DFT results

| Compound | Space group | Theory | Result | observed |
|---|---|---|---|---|
| La2Pd3InGa4 | P-4m2 | DFT-r2SCAN | hyperbolic window width 0.00 eV; interband ε_2 averaged over 800–2500 nm 35 | - |
| Zr3PdS6 | #148 | DFT-r2SCAN | mean Pd Bader volume 16.8 Å^3; mean Zr Bader volume 12.5 Å^3; mean S Bader volume 25.8 Å^3 | - |
| Nb2Co5Ir | Amm2 | DFT-r2SCAN | density of states at the Fermi level with spin-orbit coupling 0.66 per eV per atom; atomisation energy per atom including spin-orbit effects 5.42 eV atom⁻¹ | - |
| VMgF6 | #2 | r²SCAN+U | effective density of states for holes at T = 300 K 1.2e+21 cm^-3; splitting between the top valence band and the next same-spin band 2.56 eV; energy separation between the spin-up and spin-down valence-band maxima 2.64 eV | - |
| Pt6MnLa2B | #166 | DFT-r2SCAN | magnitude of the Mn quadrupole coupling constant 72.0 MHz; position of the highest-frequency peak in the manganese NQR spectrum 21.6 MHz; boron electric field gradient (V_zz) -0.15 ×10²¹ V/m²; quadrupole asymmetry parameter for boron 0.00; magnitude of the B quadrupole coupling constant 0.145 MHz; position of the highest-frequency peak in the boron NQR spectrum 0.072 MHz | - |
| VHfSe4 | #12 | DFT-HSE06 | computed electronic band gap 0.00 eV | - |
| BiAgSr2O6 | #14 | DFT-r2SCAN | mean atomic volume 15.0 Å3/atom | - |
| Cs2AgAcCl6 | Fm-3m | r²SCAN+rVV10 shifted to the HSE06 gap | RI (long-wavelength limit) 1.70; optical permittivity ε_opt 2.90; real part of the complex refractive index at 589 nm 1.73; ν_d 43; direct optical absorption onset E_onset at 1 μm⁻¹ 5.46 eV; computed absorption onset energy minus bandgap 0.64 eV | - |
| Y8NSe3S4 | #166 | DFT-r2SCAN | nitrogen electric field gradient (V_zz) -0.17 ×10²¹ V/m²; quadrupole asymmetry parameter for nitrogen 0.00; magnitude of the N quadrupole coupling constant 0.085 MHz; position of the highest-frequency peak in the nitrogen NQR spectrum 0.064 MHz; selenium electric field gradient (V_zz) -3.09 ×10²¹ V/m²; quadrupole asymmetry parameter for selenium 0.81 | - |
| Zn2PdCa8 | #12 | DFT-r2SCAN | calcium 3d density of states at the Fermi energy per eV per calcium atom 0.94; palladium 4d density of states at the Fermi energy per eV per palladium atom 0.073; zinc 3d density of states at the Fermi energy per eV per zinc atom 0.005 | - |
| Sc2YTl3Te6 | #12 | r²SCAN+rVV10 | enthalpy of formation -1.13 eV atom⁻¹ | - |
| Ru5Hf4Y | #123 | DFT-r2SCAN | nearest-neighbour Hf–Ru distance 2.74 Å; nearest-neighbour Y–Ru distance 2.96 Å | - |
| Pa3NaK4Se8 | #166 | r²SCAN+rVV10 | modulus of the Pa atomic spin moment with SO coupling 1.02 Bohr magnetons; total spin mag. moment incl. SO coupling 3.75 μB per formula unit | - |
| C11H13ON4Cl | P1 | r²SCAN+rVV10 | N 2p PDOS per atom integrated over occupied states 3.2; barycentre of the filled part of the N 2p band referenced to the valence band edge E_v -4.39 eV; Cl 3p PDOS per atom integrated over occupied states 5.1; barycentre of the filled part of the Cl 3p band referenced to the valence band edge E_v -3.33 eV | - |
| La2MgCoTe | P4/mmm | r²SCAN+rVV10 | real part of the dielectric function at 633 nm 2.9; imaginary part of the dielectric constant at a wavelength of 633 nm 9.5 | - |
| Sr2SnF8 | C2/m | DFT-r2SCAN | splitting of the top two valence bands 0.04 eV | - |
| AlFeHf2 | #123 | DFT-r2SCAN | interband imaginary permittivity ε″ at 3 eV 24; interband imaginary permittivity ε″ at 5 eV 10 | - |
| C6H24I2N4O2 | P21/c | r²SCAN+rVV10 | mean Bader effective charge Q_B of C 0.32 e; mean Bader effective charge Q_B of H 0.27 e; mean Bader effective charge Q_B of O -1.26 e; mean Bader effective charge Q_B of N -1.13 e; mean Bader effective charge Q_B of I -0.70 e | - |
| chalcopyrite zinc germanium diarsenide | - | DFT-HSE06 | computed direct band gap 1.04 eV; computed E_g (with SOC) 0.97 eV | band gap = 1.15 eV |
| InAuLa4 | #11 | DFT-r2SCAN | C_abs/V of a small sphere in water (400–700 nm) 20 μm²/μm³; C_abs/V of a small sphere in water (700–1350 nm) 4.4 μm²/μm³ | - |
| Pt3Ce | #221 | DFT-r2SCAN | cerium electric field gradient (V_zz) 0.00 ×10²¹ V/m² | - |
| MoNb3 | #225 | DFT-r2SCAN | mean Nb Bader volume 16.6 Å^3; mean Mo Bader volume 19.4 Å^3 | - |
| La2Ag4ZnGa3 | P-4m2 | DFT-r2SCAN | bulk modulus B 82 GPa | - |
| Zn2P4O12·8H2O | #2 | DFT-r2SCAN | rate of change of the band gap with pressure 32.8 meV/GPa; computed volume deformation potential of the band gap a_V -1.21 eV; computed volume deformation potential of the minimum direct band gap -1.20 eV; bulk modulus 36.7 GPa | - |
| SnMnS3 | #62 | r²SCAN+rVV10 | bulk modulus B 37 GPa | - |
| strontium pyrotantalate | #63 | DFT-r2SCAN | m_e* along a 0.42 m₀; effective electron mass in the c direction 1.7 m₀; effective electron mass in the b direction 3.0 m₀ | - |
| BaRbPS4 | #62 | DFT-HSE06 | computed direct band gap 3.28 eV; computed E_g (with SOC) 3.26 eV | - |
| Cs2CO3 | P63/mmc | DFT-r2SCAN | mean Bader effective charge Q_B of Cs 0.88 e; mean Bader effective charge Q_B of C 2.30 e; mean Bader effective charge Q_B of O -1.36 e | - |
| PdLaBaSe3 | #63 | r²SCAN+rVV10 | density of states at the Fermi level 0.74 per eV per atom | - |
| YCo3Cu2 | P6/mmm | r²SCAN with spin–orbit coupling | orbital magnetic moment of cobalt with spins along c 0.067 Bohr magnetons; μ_orb of Co (spins ∥ a) 0.065 Bohr magnetons | - |
| Ti4InC2Bi | #187 | DFT-r2SCAN | real part of the dielectric function at 633 nm -1.9; imaginary part of the dielectric constant at a wavelength of 633 nm 19 | - |
| RuMgO4 | #13 | DFT-r2SCAN | b-axis hole effective mass 4.2 m₀; m_h* (11° from c*) 7.2 m₀; hole mass 11° off the a-axis 20 m₀ | - |